| crystal | space group | case | theory | remark | result | observed |
|---|---|---|---|---|---|---|
| ordered Mg0.25Hg0.75S0.5Te0.5 | No. 38 | - | r²SCAN | - | wavenumber of the lowest-lying optical phonon at the Brillouin zone centre (negative if imaginary) 12.01 cm^-1 | - |
| Cu2 I4 Mn1 | No. 121 | - | LDA | - | total magnetic moment per atom 0.00 μB per atom | - |
| Pd2 Zr1 | No. 139 | using the TiPd2 cell parameters | r²SCAN | doubtful | average band velocity magnitude at EF 4.148 10⁵ m/s | - |
| C1 N1 V2 | No. 38 | - | SOGGA | - | volume 9.3 Å3/atom | - |
| strontium iron tungstate | No. 225 | - | r²SCAN | - | N(E) within ~0.2 eV of EF 0.175 states/eV per atom; spin polarization P close to the Fermi level -100 %; highest spin moment of any atom 3.772 Bohr magnetons | Sr2FeWO6 (P21/c): ordered moment = 3.86 μB (for Fe, 10 K, neutron powder diffraction) |
| Au1 C4 N4 Na3 | No. 161 | - | r²SCAN0 | - | volume 16.2 Å3/atom | - |
| stannite-type copper zinc germanium sulfide | - | - | PET-MAD-S 1.6 (machine-learned potential) | - | E_f -0.59 eV atom⁻¹ | - |
| beta-oxalic acid (C2H2O4) | - | under 4 GPa pressure | DD-PBE0 | - | theoretical smallest direct gap 7.072 eV | - |
| Hf2 N1 Zn1 | No. 12 | - | r²SCAN | - | volume 15.4 Å3/atom | - |
| Nb2 Pd1 Pt1 | No. 123 | - | HSE06 | - | theoretical electronic band gap 0.00 eV | - |
| ordered CsSnBr0.5Cl2.5 | No. 8 | - | r²SCAN | - | electron effective mass 0.93 m₀ | - |
| Pb6 S2 Se3 Te1 | No. 10 | - | r²SCAN+rVV10 | - | theoretical electronic band gap 0.52 eV | - |
| Cd1 Pb3 S3 Se1 | No. 160 | - | r²SCAN+rVV10+SOC | - | electron effective mass 0.28 m₀ | - |
| ordered Sc3Al0.5Ga0.5Si2 | No. 12 | +1.6% biaxial strain parallel to (001), zero out-of-plane strain | r²SCAN | - | wavenumber of the lowest-lying optical phonon at the Brillouin zone centre (negative if imaginary) 81.59 cm^-1 | - |
| Au1 I4 Rb5 | No. 139 | under biaxial strain of +0.5% in the (001) plane | r²SCAN | - | wavenumber of the lowest-lying optical phonon at the Brillouin zone centre (negative if imaginary) 13.77 cm^-1; orientationally averaged electronic relative permittivity εr,∞ 2.781; n_avg (long-wavelength limit, mean over directions) 1.668; optical anisotropy Δn (ne − no) -0.004 | - |
| F1 K2 Rb1 Te1 | No. 123 | - | r²SCAN | - | orientationally averaged effective hole mass (harmonic average) 0.716 m₀ | - |